Simulation summary

Task: estimate the MS0 result for MgAu2SiS2Se2 [C2].
Answer: mean atomic volume 24.5 Å3/atom

Task: estimate the DFT-PBEsol result for NiZnGe₆N₆ [Fm-3m].
Answer: mean atomic volume 30.7 Å3/atom

Q: What does HSE03 give for FeAu₂In [Pmmm] (uniaxial strain ∥ [100]: -1.5%) (remark: doubtful)?
A: The mean atomic volume is 17.5 Å3/atom.

Task: estimate the r2SCAN+D3(BJ) result for C₅H₅BrNO₄Re [P-1] (under 2 GPa pressure).
Answer: mean atomic volume 11.0 Å3/atom
Measurements on C5H5BrNO4Re (P-1) at ambient pressure find a volume of 12.58 Å³/atom (293 K, diffraction).

Task: estimate the DFT-HSE06 result for Pb7Bi2 [P-31m] (-2.4% biaxial strain in the (0001) plane).
Answer: mean atomic volume 30.3 Å3/atom

Q: What does vdW-DF2 give for PbHgSeTe [P2/m]?
A: The mean atomic volume is 33.6 Å3/atom.

Q: What does DFT-PBEsol give for Ta₄MoSi₃C₈ [P3m1]?
A: The mean atomic volume is 12.4 Å3/atom.

Q: What does DFT-PBEsol give for Y₂WMoGe₂C [Cm]?
A: The mean atomic volume is 17.7 Å3/atom.

Q: What does DFT-PBEsol give for Ag₂SnBiTe₄ [Imma] (Imma ordering, 46% unlike pairs)?
A: The mean atomic volume is 27.4 Å3/atom.

Task: estimate the rev-vdW-DF2 result for HfZr₂S₅Te [P1] ((001) biaxial strain, ε = -1%).
Answer: mean atomic volume 23.7 Å3/atom

Q: What does DFT-PBEsol give for PdCd [Pm-3m]?
A: The mean atomic volume is 16.5 Å3/atom.
In the lab, PdCd (P4/mmm) shows a volume of 16.64 Å³/atom (diffraction).

Task: estimate the MACE-MPA-0 (machine-learned potential) result for Zr₂PdMn₃Al₂ [P3m1].
Answer: mean atomic volume 16.6 Å3/atom

Task: estimate the DFT-HSE06 result for Mg₃SnSi₂O₈ [C2/m] ((100) biaxial strain, ε = +1%).
Answer: mean atomic volume 12.2 Å3/atom

Task: estimate the DFT-PBEsol result for In2Al3N5 [C2/m] (+2% biaxial strain in the (001) plane).
Answer: mean atomic volume 10.4 Å3/atom

Task: estimate the DFT-PBEsol result for TlInAl₂Po₄ [P4/nbm].
Answer: mean atomic volume 31.2 Å3/atom

Q: What does PET-OMAD-S (machine-learned potential) give for CuNi₂AuIn₂ [Cmmm] (uniaxial strain ∥ [001]: -3%) (remark: doubtful: it relaxed to a cell whose proportions differ from the given one's by over 8%)?
A: The mean atomic volume is 16.5 Å3/atom.

Task: estimate the DFT-r2SCAN result for Cr2TaNbC4 [Imma] (Imma order with 62% unlike pairs) (remark: not the ground state).
Answer: mean atomic volume 10.3 Å3/atom

Task: estimate the SevenNet-l3i5 (machine-learned potential) result for CsLi₃Ta₄O₁₂ [Im-3].
Answer: mean atomic volume 11.9 Å3/atom

Task: estimate the optB88-vdW result for HfPd₂In [P4/mmm] ((001) biaxial strain, ε = +1.6%).
Answer: mean atomic volume 18.8 Å3/atom

Q: What does DFT-r2SCAN give for Pt [Im-3m]?
A: The mean atomic volume is 15.5 Å3/atom.
Experimentally, Pt (Fm-3m) has a volume of 15.09 Å³/atom (diffraction).

Q: What does DFT-r2SCAN give for Ti2CuAl [P21/m]?
A: The mean atomic volume is 15.2 Å3/atom.

Q: What does DFT-HSE06 give for MoTiSiC3 [P3m1]?
A: The mean atomic volume is 11.9 Å3/atom.

Task: estimate the DFT-PBEsol result for Ir2Ni2Cu2AlGa5 [I4mm] (at 16 GPa).
Answer: mean atomic volume 12.0 Å3/atom

Q: What does DFT-PBEsol give for ZnMoF6 [P4/mmm] (P4/mmm order with 67% unlike pairs)?
A: The mean atomic volume is 15.8 Å3/atom.

Task: estimate the DFT-HSE06 result for Li7Nb12N24 [P-1].
Answer: mean atomic volume 12.1 Å3/atom

Q: What does DFT-PBEsol give for Co₄PtCu [P-6]?
A: The mean atomic volume is 11.4 Å3/atom.

Task: estimate the DFT-r2SCAN result for URuGa₅ [P4/mmm] (remark: not the ground state; doubtful).
Answer: mean atomic volume 18.1 Å3/atom

Task: estimate the DFT-r2SCAN result for ordered RuSi₀.₅Ge₀.₅ [P-3m1].
Answer: mean atomic volume 13.0 Å3/atom

Task: estimate the DFT-HSE06 result for Sr₂Zr₃O₈ [C2/m].
Answer: mean atomic volume 15.3 Å3/atom

Q: What does DFT-PBEsol give for V₆CSe₂ [C2/m]?
A: The mean atomic volume is 12.7 Å3/atom.

Task: estimate the SCAN result for RbGeBi [P6₃mc].
Answer: mean atomic volume 36.2 Å3/atom

Task: estimate the DFT-r2SCAN result for L10 FePt [P4/mmm].
Answer: mean atomic volume 13.9 Å3/atom
In the lab, it shows a volume of 13.80 Å³/atom (diffraction).